Simulation summary

Rb3PdVO4 (space group Cmcm)
functional: PBE+U
volume: 20.3 Å³/atom

SiGe (space group R-3m), +0.5% uniaxial strain along [0001]
functional: GFN1-xTB (tight binding)
volume: 23.2 Å³/atom

In2GaAlP4 (space group R3m)
functional: GFN1-xTB (tight binding)
volume: 23.9 Å³/atom

fluorite-type PtIn2, -1% biaxial strain in the (001) plane
functional: PBEsol
volume: 21.4 Å³/atom
lab value: unstrained PtIn2 (Fm-3m): volume = 21.48 Å³/atom (diffraction)

tetragonal ordered Mg0.5Zn0.5Au3 (space group P4/mmm)
functional: PET-OMAD-S (machine-learned potential)
volume: 16.5 Å³/atom

rhombohedral ordered PbS0.5Se0.5 (space group R-3m)
functional: PBE
volume: 29.1 Å³/atom

orthorhombic AgBiO2 (silver bismuth oxide) (space group Pmc21)
functional: PET-OMAD-S+D3(BJ) (machine-learned potential)
remark: doubtful: it relaxed to a cell whose proportions differ from the given one's by over 8%
volume: 14.4 Å³/atom

hexagonal Na2Te (sodium telluride) (space group P63/mmc)
functional: PBE
volume: 28.6 Å³/atom
lab value: Na2Te (Fm-3m): volume = 32.42 Å³/atom (diffraction)

monoclinic ZrPt2CoSi4 (zirconium platinum cobalt silicide) (space group Pm)
functional: PET-OMat-S (machine-learned potential)
volume: 15.1 Å³/atom

orthorhombic ordered Ge0.75Si0.25 (space group Pmn21), -0.75% uniaxial strain along [001]
functional: PBEsol
volume: 22.0 Å³/atom

orthorhombic ordered Mg0.25Zn0.75O (space group Pmm2)
functional: PET-OMat-S (machine-learned potential)
volume: 12.4 Å³/atom

cubic TaC, -1% biaxial strain in the (001) plane
functional: PBE
volume: 11.0 Å³/atom
lab value: unstrained TaC (Fm-3m): volume = 11.04 Å³/atom (diffraction)

tetragonal intermetallic MnFeNi6 (space group P4/mmm), -2.4% biaxial strain in the (001) plane
functional: PBEsol
volume: 10.5 Å³/atom

orthorhombic CdHg2Se2Te (space group Imm2)
functional: PBEsol
volume: 24.3 Å³/atom

monoclinic SnGe7SSe7 (space group Pm)
functional: rVV10
volume: 25.2 Å³/atom

MgSn5O6 (space group Pm), at 5 GPa
functional: PBE+D3(BJ)
volume: 16.0 Å³/atom

face-centered cubic Nb
functional: AM05
volume: 18.3 Å³/atom
lab value: Nb (Im-3m): volume = 18.07 Å³/atom (diffraction)

orthorhombic intermetallic HfAg5Sn2 (space group Pmm2)
functional: r2SCAN
volume: 19.5 Å³/atom

cubic perovskite PbSnO3 (space group Pm-3m)
functional: LDA
volume: 13.2 Å³/atom
lab value: PbSnO3 (Fd-3m): volume = 15.39 Å³/atom (diffraction)

orthorhombic Ta2O5 (tantalum oxide) (space group Cmmm), -3% uniaxial strain along [100]
functional: PET-OMAD-S (machine-learned potential)
volume: 13.6 Å³/atom
lab value: unstrained Ta2O5 (Pmmm): volume = 12.73 Å³/atom (diffraction)

InGaO3 (space group P63/mmc)
functional: r2SCAN
volume: 11.5 Å³/atom
lab value: volume = 11.42 Å³/atom (diffraction)

orthorhombic In2Ga3AlSb6 (indium gallium aluminum antimonide) (space group Pmm2), -1.2% biaxial strain in the (100) plane
functional: PET-MAD-S 1.6 (machine-learned potential)
volume: 30.5 Å³/atom

rock salt ScP (space group Fm-3m)
functional: PBEsol
volume: 18.1 Å³/atom
lab value: volume = 18.74 Å³/atom (diffraction)

Ni2Ge (space group P63/mmc), at 6 GPa
functional: SevenNet-0 (machine-learned potential)
volume: 11.5 Å³/atom

monoclinic ordered In0.5Al1.5O3 (space group Cm), +0.8% biaxial strain in the (010) plane
functional: PBEsol
volume: 10.8 Å³/atom

monoclinic HgZnGaP2 (mercury zinc gallium phosphide) (space group P2/m)
functional: PET-OMAD-S (machine-learned potential)
volume: 18.2 Å³/atom

orthorhombic ordered Hf0.75Zr0.25O2 (space group Amm2)
functional: PET-OMAD-S (machine-learned potential)
volume: 10.9 Å³/atom

AlAs (aluminum arsenide), -0.75% biaxial strain in the (001) plane
functional: PBE+D3(BJ)
volume: 22.6 Å³/atom
lab value: unstrained AlAs (F-43m): volume = 22.67 Å³/atom (diffraction)

tetragonal Ge (space group P43212)
functional: MACE-MPA-0 (machine-learned potential)
volume: 22.0 Å³/atom
lab value: volume = 20.45 Å³/atom (diffraction)

cubic intermetallic TiMoRe2 (space group Fm-3m)
functional: SCAN
volume: 14.8 Å³/atom

rhombohedral Nb4VC5 (niobium vanadium carbide) (space group R-3m)
functional: PBEsol
volume: 10.6 Å³/atom

tetragonal BaC2
functional: PBEsol
volume: 22.8 Å³/atom